First-principles data

Crystal  Space group  System  Theory  Remark  Result  lab value
KNbI5Cl  P1  -  HSE  -  computed band gap 1.26 eV  -
Mo2WTe6  C2/m  -  rev-vdW-DF2  -  mass density 8.028 g/cm3; nearest-neighbor distance averaged over all atoms 2.712 angstrom; a 17.50 angstrom; unit cell dimension b 3.515 angstrom; lattice constant c 8.161 angstrom; ∠(a, c) of the conventional cell 109.9 degrees  -
NbMoCo  Cm  -  GGA-PBEsol  -  near-Fermi-level density of states (DOS, window half-width ≈ 0.4 eV) 1.038 states/eV per atom  -
WAu5  Cmmm  -  PET-OMat-S (machine-learned potential)  -  min. optical phonon freq. at Γ (imag. as negative) 44.58 cm⁻¹  -
ZrCrSb  Pnma  -  HISS  -  volume 20.3 Å³ per atom  -
NiRh2Ti3  P-3m1  -  PET-OMat-S (machine-learned potential)  -  C11 215.0 GPa; C12 158.6 GPa; C13 139.1 GPa; C33 240.3 GPa; C44 -2.23 GPa  -
PdAuAl2  P-3m1  -  r²SCAN  -  volume 17.4 Å³ per atom  -
Mg4HgSe5  R-3m  -  PET-MAD-S 1.6 (machine-learned potential)  -  min. optical phonon freq. at Γ (imag. as negative) -37.02 cm⁻¹  -
C9H7P3  P-1  -  LDA  doubtful: it includes the strain energy of another functional's geometry  formation energy 0.29 eV/atom  -
alpha-CF4  C2/c  at 3 GPa  HSE06+D3  doubtful: the pseudopotential, basis or grid may have caused an error  volume 10.9 Å³ per atom  CF4 (C2/c) at ambient pressure: volume = 13.32 Å³/atom (diffraction)
Sr2GeO2Te2  C2/m  at 6 GPa  r²SCAN  -  volume 21.1 Å³ per atom  -
CeCoSb2  P4/nmm  -  GGA-PBEsol  -  near-Fermi-level density of states (DOS, window half-width ≈ 0.2 eV) 0.993 states/eV per atom; spin polarisation near the Fermi level -8.04 %; highest spin magnetic moment among all atomic sites 1.001 μ_B  -